Calculated properties

crystal & space group & case & method & remark & electron affinity (EA) [eV] & measured \\
\hline
Sn$_{2}$InSbTe$_{5}$ & Cmc2$_{1}$, #36 & two-dimensional crystal, 1-layer & HSE12s & - & 3.94 & - \\
AuBiO$_{2}$ & - & film with its surfaces parallel to the (001) planes, ~12 Å thick, indexed on the ordered crystal's axes, outermost Bi replaced by Sb & r²SCAN & - & 3.67 & - \\
AsSBr & P2$_{1}$/m, #11 & two-dimensional crystal, 1-layer & TASK & - & 4.33 & - \\
Sr$_{2}$MnO$_{3}$F & P4/nmm, #129 & (100) slab, 5.7 Å thick film & HSE12s & not the ground state; doubtful & 2.36 & - \\
Pb$_{4}$Se$_{3}$Te & P4/mmm, #123 & (110) slab, 15.5 Å thick film & vdW-DF3-opt2 & - & 4.19 & - \\
Cs2HOCl & - & (010) film, about 9 Å thick (on the ordered crystal's own axes), with K for the outermost Cs & r²SCAN & - & 1.08 & - \\
PbSnSe$_{2}$ & P4/nmm, #129 & (101) slab, 8.0 Å thick film & PBEsol & - & 3.61 & - \\
Sr$_{2}$NbN$_{3}$ & C2/c, #15 & (001) slab, 18.7 Å thick film & HSE06 & - & 1.75 & - \\
Ga$_{5}$As$_{4}$Sb & I-4, #82 & (100) slab, 13.6 Å thick film & r²SCAN & - & 3.64 & - \\
AuGaSe2 & P42/m & (101) surface, 4.4 Å film & LDA & - & 3.79 & - \\
KHgTlTe & F-43m, #216 & (110) slab, 5.7 Å thick film & TASK & doubtful: the cells may differ in a second way, such as a distortion that only some of them made, so their differences needn't come from the stated change & 1.23 & - \\
HgZn$_{2}$SSe$_{2}$ & Cm, #8 & (010) slab, 4.0 Å thick film & SCAN+rVV10 & - & 3.76 & - \\
CsHIF$_{7}$ & P-1, #2 & (100) slab, 10.2 Å thick film & r²SCAN+SOC & - & 2.95 & - \\
BiIn2SbTe6 & Pm & sheet, 1 layer & r²SCAN+D3(BJ) & doubtful & 4.63 & - \\
Rb$_{2}$MgFeH$_{6}$ & P-3m1, #164 & (11-20) slab, 6.0 Å thick film & PBEsol & - & 1.50 & - \\
V$_{2}$CdBr$_{6}$ & - & two-dimensional crystal & r²SCAN & - & 3.22 & - \\
rock-salt tin selenide & Fm-3m, #225 & (001) slab, 14.9 Å thick film & r²SCAN & - & 3.78 & SnSe (orthorhombic (GeS-type, Pnma)): electron affinity 4.03 eV ((100) face, photoemission plus optical absorption) \\
RbZnP & P6$_{3}$/mmc, #194 & (11-20) slab, 6.1 Å thick film & r²SCAN & - & 2.35 & - \\
SrAs & Immm, #71 & (100) slab, 6.9 Å thick film & HSE06 & - & 2.85 & - \\
CsLiTeCl6 & P312 & (11-20) surface, 9.9 Å film & r²SCAN & - & 4.85 & - \\
BaYNO & Pca2$_{1}$, #29 & (100) slab, 10.7 Å thick film & mBEEF & - & 1.48 & - \\
CsSrBr3 & R3c & (11-20) surface, 4.2 Å film & SCAN+rVV10 & - & 1.89 & - \\
BeAs2 & P21/c & (001) surface, 11.0 Å film & HSE06 & - & 4.75 & - \\
α-lithium magnesium nitride & F-43m, #216 & (110) slab, 5.3 Å thick film & r²SCAN+rVV10 & - & 3.01 & - \\
ScBiTe$_{3}$ & - & neutral Sc antisite on the Bi site (Sc$_{Bi}$) in a sheet, simulation box of 35 atoms & r²SCAN & doubtful & 4.63 & - \\
MgHg3Te4 & R3m & (11-20) surface, 11.5 Å film & HSE06 & - & 4.13 & - \\
BaZnGe & - & film with its surfaces parallel to the (11-20) planes, roughly 9 Å in thickness, outermost Ba sites occupied by Ca & r²SCAN-L & - & 3.72 & - \\
Lu2ZrO5 & - & (001) film, about 11 Å thick (on the ordered crystal's own axes), with La for the outermost Lu & HSE06 & - & 0.79 & - \\
BaCuBiSe$_{3}$ & P2$_{1}$/m, #11 & (010) slab, 10.4 Å thick film & HSE06 & - & 3.09 & - \\
TlCdInBr$_{6}$ & P312, #149 & (11-20) slab, 3.5 Å thick film & LDA & - & 3.69 & - \\
ULa2O6 & P-3m1 & (11-20) surface, 7.8 Å film & MGGAC & - & 3.09 & - \\
Mg$_{2}$Ga$_{2}$S$_{2}$Se$_{3}$ & P-3m1, #164 & two-dimensional crystal, 1-layer & r²SCAN+rVV10 & - & 3.75 & - \\